Calculated properties

Q: What does DFT (PBE) give for BaPbV₂Se₆ (space group P-6m2, No. 187) (P = 6 GPa)?
A: The ΔV/V0 is -10.80 %.

Q: What does DFT (r2SCAN) give for Pd₄SnN₄ (space group P-43m, No. 215)?
A: The density of states within about 0.2 eV of the Fermi energy is 0.932 states/eV per atom.

Task: estimate the PBE+D3(BJ) result for W₃NbSe₃Te₅ (space group Pm, No. 6).
Answer: cell volume per atom 23.0 Å3/atom

Q: What does DFT (r2SCAN) give for Fe7NiB4 (space group Amm2) (at 10 GPa)?
A: The computed energy band gap is 0.00 eV.

Task: estimate the DFT (PBE) result for Ga₄SbAs₂P (space group P-42m, No. 111) (+1% equibiaxial strain in (001)).
Answer: ΔE vs. the undeformed cell 1.375 meV/atom and direction-averaged in-plane stress σip (positive for tension) 0.985 GPa

Q: What does optB88-vdW give for Cd₄S₂TeSe (space group P4mm, No. 99)?
A: The DOS at EF is 0.125 states/eV per atom.

Task: estimate the MACE-MPA-0 (machine-learned potential) result for B₃As₂Sb (space group P3m1, No. 156).
Answer: cell volume per atom 15.4 Å3/atom

Q: What does DFT (PBE) give for W2VN3 (space group Immm) (remark: not the ground state)?
A: The density of states within about 0.2 eV of the Fermi energy is 0.664 states/eV per atom, the spin polarization P close to the Fermi level is 33.06 % and the largest atomic spin magnetic moment is 1.379 Bohr magnetons.

Q: What does DFT (PBE) give for Pd₅CaSe (space group P4/mmm, No. 123)?
A: The computed energy band gap is 0.00 eV.

Q: What does DFT (PBEsol) give for LaYO₃ (space group P3m1, No. 156) (+2% [0001] uniaxial strain)?
A: The unit-cell edge length a is 3.761 Å, the c-axis lattice parameter is 18.05 Å, the volumetric mass density is 6.213 g/cm³, the average nearest-neighbor distance is 2.334 Å, the shortest Y nearest-neighbour distance is 2.234 Å and the longest center-to-vertex distance in the Y coordination polyhedron is 2.562 Å.

Q: What does DFT (LDA) give for Co4NiGe (space group P-6m2) (at 5 GPa)?
A: The magnetic moment is 0.80 Bohr magnetons per atom.

Task: estimate the DFT (PBEsol) result for ordered Ba₀.₂₅Ca₀.₇₅O (space group C2/m, No. 12) (-2.25% equibiaxial strain in (010)).
Answer: longest center-to-vertex distance in the Ba coordination polyhedron 2.627 Å and lattice strain Δd/d0 of the (010) planes 1.559 %

Q: What does HSE06@PBE give for elpasolite Rb₂KInF₆ (+1.2% equibiaxial strain in (001))?
A: The computed energy band gap is 7.45 eV.

Task: estimate the DFT (PBE) result for TlGaPAs (space group R3m) (on the lattice of InGaPAs) (remark: without LO-TO splitting).
Answer: maximum zone-center phonon frequency (no LO-TO splitting) 337 1/cm

Experiment gives NiTiO3 (R-3) an ordered moment of 2.25 μB (for Ni).
Q: What does DFT (PBE) give for NiTiO3 (space group R3c)?
A: The largest atomic spin magnetic moment is 1.464 Bohr magnetons.

Task: estimate the DFT (PBEsol) result for Sc₄InGaN₆ (space group Pm, No. 6).
Answer: CBM effective mass 0.44 m₀

Task: estimate the DFT (r2SCAN) result for ordered In₀.₁₂₅Al₀.₈₇₅ (space group P4/mmm, No. 123).
Answer: cell volume per atom 17.2 Å3/atom

Q: What does DFT (PBE) give for MnNiInSn (space group F-43m, No. 216)?
A: The volumetric mass density is 7.892 g/cm³, the average nearest-neighbor distance is 2.873 Å, the unit-cell edge length a is 6.636 Å and the ⟨d⟩ from the In site to its 8 NNs is 2.873 Å.

Task: estimate the PBE+D3(BJ) result for Mo2SSeTe2 (space group P3m1) (+0.75% biaxial strain in the (0001) plane).
Answer: unit-cell edge length a 3.367 Å, c-axis lattice parameter 12.97 Å, volumetric mass density 7.277 g/cm³, average nearest-neighbor distance 2.587 Å, shortest Se nearest-neighbour distance 2.556 Å and longest center-to-vertex distance in the Se coordination polyhedron 2.556 Å

Experiment gives unstrained GaN (P63mc) a refractive index of 2.33. Experiment gives unstrained GaN (wurtzite, P63mc) an electronic permittivity of 5.35 (high-frequency).
Task: estimate the DFT (PBE) result for wurtzite GaN (ε = +2% along [1-100], all other strain components zero).
Answer: frequency of the lowest Γ-point optical mode (negative values denote imaginary frequencies) 137.3 1/cm, mean high-frequency relative permittivity 6.151 and mean long-wavelength refractive index 2.480

Q: What does DFT (PBE) give for HgZnBiI (space group P3m1, No. 156)?
A: The unit-cell edge length a is 4.721 Å, the c-axis lattice parameter is 7.793 Å, the volumetric mass density is 6.645 g/cm³ and the average nearest-neighbor distance is 2.825 Å.

Q: What does HSE06@PBE give for Mg4STe3 (space group P-4m2)?
A: The computed energy band gap is 2.85 eV.

Task: estimate the DFT (r2SCAN) result for IrPtSi₂ (space group Pmn2₁, No. 31).
Answer: density of states within about 0.2 eV of the Fermi energy 0.120 states/eV per atom

Q: What does PET-MAD-S 1.6 (machine-learned potential) give for GeSiCSn (space group Cm) (+0.75% biaxial strain in the (001) plane)?
A: The cell volume per atom is 18.4 Å3/atom.

Task: estimate the rSCAN result for SrAl₂B₂S₇ (space group R32, No. 155).
Answer: cell volume per atom 26.7 Å3/atom

In experiments on unstrained TaP (I41md), the band gap is 0 eV (metallic, no gap).
Q: What does DFT (LDA) give for TaP (space group I4₁md, No. 109) (-1.5% [100] uniaxial strain)?
A: The computed energy band gap is 0.00 eV.

Task: estimate the SevenNet-0 (machine-learned potential) result for HfZrGe₂O₈ (space group I-4m2, No. 119).
Answer: frequency of the lowest Γ-point optical mode (negative values denote imaginary frequencies) 110.2 1/cm

Q: What does DFT (r2SCAN) give for WNb2 (space group P-3m1) (+1% biaxial strain in the (0001) plane)?
A: The frequency of the lowest Γ-point optical mode (negative values denote imaginary frequencies) is 141.3 1/cm.

Task: estimate the DFT (PBEsol) result for Mg2Co (space group P6222).
Answer: density of states within about 0.4 eV of the Fermi energy 0.651 states/eV per atom, spin polarization P close to the Fermi level -32.59 % and largest atomic spin magnetic moment 1.088 Bohr magnetons

Task: estimate the WC result for a sheet of Bi2Se3.
Answer: electron affinity (EA) 5.15 eV

Experimentally, GeO2 (P42/mnm) has a band gap of 4.68 eV (rutile).
Q: What does HSE06@PBE give for argutite (GeO₂)?
A: The computed energy band gap is 3.42 eV.

Q: What does GFN1-xTB (tight binding) give for ordered Sn₀.₅Ge₀.₅ (space group R3m, No. 160) (+1.6% equibiaxial strain in (0001))?
A: The cell volume per atom is 29.0 Å3/atom.